Ba3ZrOsO7 (I4mm); PBEsol; atomic volume: 14.8 Å3/atom
Sc2BN3 (P-3m1); r²SCAN; atomic volume: 9.4 Å3/atom
Hf2TiN3 (I4/mmm); PBE; lattice parameter along the a axis: 3.151 Å; unit-cell parameter c: 13.44 Å; mass per unit volume: 11.12 g cm⁻³; average nearest-neighbour interatomic distance: 2.186 Å
Al3InP4 (Amm2), Imm2 order; HSE06 (remark: doubtful: it includes the strain energy of another functional's geometry); energy difference ΔE with respect to the P-43m ordered configuration: 7.051 meV/atom
TlGaSeTe (R3m); PBE+D4; atomic volume: 29.9 Å3/atom
tetragonal AGS, started as Cc; WC; atomic volume: 21.2 Å3/atom [experimental value: volume 21.15 Å³/atom (diffraction)]
HgZnF4 (I4_1/amd); HSE06@PBE; computed smallest direct gap: 3.585 eV
Pb5Ga3 (Pmmm); revTPSS; density of electronic states g(E) within roughly 0.2 eV on either side of the Fermi level: 0.472 states/eV per atom
CoWP (Pnma), +3% biaxial strain in the (001) plane, other dimensions held; PBE; average nearest-neighbour interatomic distance: 2.277 Å; minimum first-shell distance around W: 2.388 Å; longest W bond length in the first coordination shell: 3.192 Å
Li4NH (lithium nitride hydride) (I4_1/a), -2% biaxial strain in the (100) plane; PBEsol; atomic volume: 9.3 Å3/atom [experimental value: unstrained Li4NH (I41/a): volume 9.79 Å³/atom (293 K, diffraction)]
Pd3AlPb2Cl2 (Imm2); r²SCAN+rVV10 (remark: doubtful: it includes the strain energy of another functional's geometry); formation enthalpy: -0.41 eV per atom
NaCa2Nb3O10 (P4/mmm); PBE; atomic volume: 14.4 Å3/atom
InGaN2 (P3m1); GW (G0W0@PBE); computed smallest direct gap: 0.786 eV [experimental value: In0.5Ga0.5N (alloy, wurtzite, P63mc): band gap 1.75 eV (film, 295 K, optical absorption)]
CuTe (cupric telluride) (P6_3/mmc); r²SCAN; atomic volume: 24.9 Å3/atom [experimental value: CuTe (Pmmn): volume 22.45 Å³/atom (diffraction)]
HfC2 (P6/mmm), on the lattice of HfB2; LDA; density of electronic states g(E) within roughly 0.2 eV on either side of the Fermi level: 0.286 states/eV per atom; ⟨vF⟩: 8.358 10⁵ m/s
AuSn3 (Pm-3m); rSCAN; ⟨vF⟩: 9.504 10⁵ m/s